Computed values

rhombohedral AuSbAs2 (R3m, rhombohedral) / DFT-r2SCAN / atomic volume 22 Å3/atom
monoclinic Rb2SiTeSeS (C2/m, monoclinic) / r2SCAN+rVV10 / atomic volume 35 Å3/atom
orthorhombic KCuPO4 (Cmce, orthorhombic) / r2SCAN+U / atomic volume 15 Å3/atom; vs measured: KCuPO4 (P21): volume 14.19 Å³/atom (diffraction)
rhombohedral HfZrCN (R3m, rhombohedral) / DFT-r2SCAN / atomic volume 12 Å3/atom
tetragonal intermetallic Zr4FeZn (P4/mcc, tetragonal) / DFT-r2SCAN / atomic volume 20 Å3/atom
tetragonal Sr4SCl6 (P42/nmc, tetragonal) / r2SCAN+rVV10 / atomic volume 30 Å3/atom
hexagonal tin niobium selenide (SnNbSe2) (P-6m2, hexagonal) / DFT-r2SCAN / atomic volume 24 Å3/atom
CsNbSBr4 (C2) / r2SCAN+rVV10 / atomic volume 32 Å3/atom
Rb5AgPoO2 (P4/mmm) / r2SCAN+rVV10 / atomic volume 34 Å3/atom
orthorhombic intermetallic La2Rh2Ga (Immm, orthorhombic) / DFT-r2SCAN / atomic volume 22 Å3/atom
hexagonal magnesium hafnium gallium carbide (MgHf4GaC2) (P-6m2, hexagonal) / DFT-r2SCAN / atomic volume 17 Å3/atom
monoclinic C11H11N5O7 (Cc, monoclinic) / r2SCAN+rVV10 / atomic volume 9 Å3/atom
tetragonal lead cerium protactinium oxide (PbCePa2O8) (I-4m2, tetragonal) / DFT-r2SCAN / atomic volume 14 Å3/atom
rhombohedral MgMn2(BO3)2 (R-3, rhombohedral) / r2SCAN+U / atomic volume 10 Å3/atom
orthorhombic intermetallic YSc5In2 (Pbam, orthorhombic) / DFT-r2SCAN / atomic volume 24 Å3/atom
orthorhombic intermetallic Ca3Al5 (Cmcm, orthorhombic) / DFT-r2SCAN / atomic volume 24 Å3/atom